First-principles data

Formula, Space group, System, Method, Remark, Result, measured
CsOs2O6, Fd-3m, -, r²SCAN0, in its own antiferromagnetic order, net magnetic moment 0.00 μB per atom, -
lithium oxide, "Fm-3m, no. 225", -, r²SCAN+D3, -, bulk modulus 92 GPa, bulk modulus = 90 GPa (anti-fluorite)
orthorhombic yttrium fluoride, "Pnma, no. 62", -, PBEsol, -, lattice constant a 6.330 Å; lattice constant b 6.840 Å; lattice constant c 4.370 Å, "a = 6.354, b = 6.854, c = 4.395 Å (diffraction, on the paper's own axes)"
lithium metasilicate, "Cmc2_1, no. 36", on the r2SCAN structure, an optimally tuned hybrid, -, theoretical band gap 9.31 eV, -
half-Heusler MnPtSn, F-43m, -, r2SCAN, -, cohesive energy 4.59 eV per atom, -
Mn4Nb2O9, P-3c1, on the r2SCAN+D4 structure, HSE06, on the structure from r²SCAN+D4, electronic permittivity 4.75, -
monoclinic potassium hexafluoroyttrate, -, -, LAK, -, volume 18.1 Å³ per atom, -
orthorhombic silver chromate, -, -, B3LYP, -, volume 15.1 Å³ per atom, volume = 13.99 Å³/atom (diffraction)
Tl-2212, "I4/mmm, no. 139", -, optB86b-vdW, -, net magnetic moment 0.00 μB per atom, -
zinc-blende InSb, F-43m, -, revPBE, -, volume 37.5 Å³ per atom, volume = 34.12 Å³/atom (diffraction)
vanadyl molybdate, "P4/n, no. 85", on the r2SCAN+U+rVV10 structure, PBE0, -, theoretical least direct gap 3.95 eV, "optical gap = 0.9 eV (direct allowed extrapolation, lower of two edges, photoacoustic spectroscopy)"
MnGa4, "Im-3m, no. 229", -, r²SCANh, -, formation energy -0.05 eV per atom, -
ErPdSb, F-43m, -, HSEsol, -, bulk modulus 107 GPa, -
RbBi2, "Fd-3m, no. 227", -, PBEsol, -, lattice constant a 9.517 Å, a = 9.609 Å (C15)
tetragonal calcium tungstate, -, -, PBEsol, -, lattice constant a 5.223 Å; lattice constant c 11.254 Å, "a = 5.25, c = 11.39 Å (scheelite)"
LuCd4O(BO3)3, "Cm, no. 8", -, vdW-DF3-opt2, -, formation energy -2.16 eV per atom, -